formula, symmetry, theory, result, experiment
Mg5CoO6, No. 12, r2SCAN+U and HSE06, ε_inf 3.24; phonon contribution to the static permittivity 6.98; index of refraction (n) 1.80; birefringence Δn 0.003; normal-incidence reflectance below the band gap 0.082; high-frequency polarizability α∞ 11.5 Å³ per formula unit, -
WMo3Se2S6, No. 156, DFT-HSE06, ε_inf 11.4; index of refraction (n) 3.38; birefringence Δn 1.419; normal-incidence reflectance below the band gap 0.295; high-frequency polarizability α∞ 41.6 Å³ per formula unit, -
β′-MoO3, P21/c, DFT-HSE06, ε_inf 5.03; index of refraction (n) 2.24; birefringence Δn 0.416; normal-incidence reflectance below the band gap 0.147; high-frequency polarizability α∞ 7.34 Å³ per formula unit, "MoO3 (Pnma): electronic permittivity = 5.31, refractive index = 2.3"
YCuSeS, No. 156, DFT-HSE06, ε_inf 7.04; index of refraction (n) 2.65; birefringence Δn 0.080; normal-incidence reflectance below the band gap 0.205; high-frequency polarizability α∞ 13.9 Å³ per formula unit, -
BiTeI, P3m1, DFT-HSE06, ε_inf 10.2; index of refraction (n) 3.20; birefringence Δn 0.776; normal-incidence reflectance below the band gap 0.274; high-frequency polarizability α∞ 20.8 Å³ per formula unit, electronic permittivity = 19 (in the basal plane)
ZnGaVO4, No. 12, r2SCAN+U and HSE06, ε_inf 4.02; phonon contribution to the static permittivity 6.90; index of refraction (n) 2.01; birefringence Δn 0.081; normal-incidence reflectance below the band gap 0.112; high-frequency polarizability α∞ 8.83 Å³ per formula unit, -
melilite-type Y2Be2GeO7, -, DFT-HSE06, ε_inf 3.40; index of refraction (n) 1.84; birefringence Δn 0.036; normal-incidence reflectance below the band gap 0.088; high-frequency polarizability α∞ 13.9 Å³ per formula unit, -
C9H11MnN9O2, No. 15, r2SCAN+rVV10 and HSE06, ε_inf 3.00; phonon contribution to the static permittivity 1.20; index of refraction (n) 1.73; birefringence Δn 0.419; normal-incidence reflectance below the band gap 0.072; high-frequency polarizability α∞ 29.3 Å³ per formula unit, -
Li4SrN2, No. 141, DFT-r2SCAN, ε_inf 5.58; phonon contribution to the static permittivity 6.19; index of refraction (n) 2.36; birefringence Δn 0.124; normal-incidence reflectance below the band gap 0.164; high-frequency polarizability α∞ 14.0 Å³ per formula unit, -
KTh2V3O12, C2/c, DFT-r2SCAN, ε_inf 4.00; index of refraction (n) 2.00; birefringence Δn 0.127; normal-incidence reflectance below the band gap 0.111; high-frequency polarizability α∞ 31.4 Å³ per formula unit; highest polar LO phonon frequency 968 cm-1, -
Ba2BiNbO6, No. 12, DFT-HSE06, ε_inf 5.10; index of refraction (n) 2.26; birefringence Δn 0.015; normal-incidence reflectance below the band gap 0.149; high-frequency polarizability α∞ 21.7 Å³ per formula unit, -
dicesium pentasulfide (Cs2S5), No. 19, r2SCAN and r2SCAN+rVV10, ε_inf 3.79; phonon contribution to the static permittivity 2.28; index of refraction (n) 1.95; birefringence Δn 0.138; normal-incidence reflectance below the band gap 0.103; high-frequency polarizability α∞ 25.1 Å³ per formula unit, -